When tetragonal Sr2Ti2P2OF2 (space group I4/mmm, No. 139) is calculated with PBEsol, the V/N is 17 Å3/atom. We ran SevenNet-0 (machine-learned potential) on Ba2NiOsO6 (space group Fm-3m) and found that its V/N is 14 Å3/atom. In experiments on Ba2NiOsO6 (P-3m1), the volume is 13.36 Å³/atom (diffraction). When orthorhombic GaAlB2As4 (space group Amm2, No. 38) is calculated with PBEsol, the V/N is 18 Å3/atom. When cubic Pt7Ge (space group Fm-3m, No. 225) is calculated with WC, the V/N is 15 Å3/atom.